Calculated properties

Within r2SCAN, Pd₂UGe₂ (No. 139) is found to have a mean atomic volume of 18.5 A^3/atom.
Pt₃CoW₂Ti₂Si₈ (No. 12) was studied in r2SCAN, where its mean atomic volume equals 14.3 A^3/atom.
Within PET-MAD-S 1.6+D3(BJ) (machine-learned potential), Cd6S2SeTe3 (P3m1) (-0.8% biaxial strain in the (10-10) plane) is found to have a mean atomic volume of 29.9 A^3/atom.
IrPt5 (C2/m) (at 16 GPa) was studied in r2SCAN, where its mean atomic volume equals 14.4 A^3/atom.
Within PBEsol, Zn₆AgSc (No. 65) (P4/mmm order) is found to have a mean atomic volume of 15.2 A^3/atom.
WS₃ (No. 60) (at 1 GPa) was studied in r2SCAN+D3(BJ), where its mean atomic volume equals 23.1 A^3/atom.
Sc₄SbTe₃S (No. 8) was studied in SevenNet-l3i5 (machine-learned potential), where its mean atomic volume equals 26.5 A^3/atom.
Within PBEsol, In₆PBi₂Sb₃ (No. 8) is found to have a mean atomic volume of 34.0 A^3/atom.
NiPS₃ (No. 12) (+1% uniaxial strain along [100]) was studied in r2SCAN+rVV10, where its mean atomic volume equals 18.6 A^3/atom.
Within PET-OMat-S (machine-learned potential), BaMg2LaFe (Imma) (C2/m order) is found to have a mean atomic volume of 28.7 A^3/atom.
ordered Sr₂.₅Ca₀.₅Cd₂ (No. 123) (+2% biaxial strain in the (001) plane) was studied in PBEsol, where its mean atomic volume equals 35.1 A^3/atom.
Within vdW-DF-C09, Ba₂Ge₂AsP₃ (No. 5) (+1.6% uniaxial strain along [001]) is found to have a mean atomic volume of 26.1 A^3/atom.
Within PET-MAD-S 1.6 (machine-learned potential), GaAg₂Cd₆ (No. 164) is found to have a mean atomic volume of 19.9 A^3/atom.
MgNa₂IBr₃ (No. 71) (at 1.5 GPa) was studied in SevenNet-0 (machine-learned potential), where its mean atomic volume equals 31.0 A^3/atom.
Measurements on SiO2 (P6222) find a volume of 13.23 Å³/atom (diffraction). Within SevenNet-0 (machine-learned potential), β-quartz SiO₂ is found to have a mean atomic volume of 14.0 A^3/atom.
Experiment gives GaCuSe2 (I-42d) a volume of 21.76 Å³/atom (293 K, diffraction). GaCuSe₂ (No. 84) was studied in rSCAN, where its mean atomic volume equals 27.6 A^3/atom.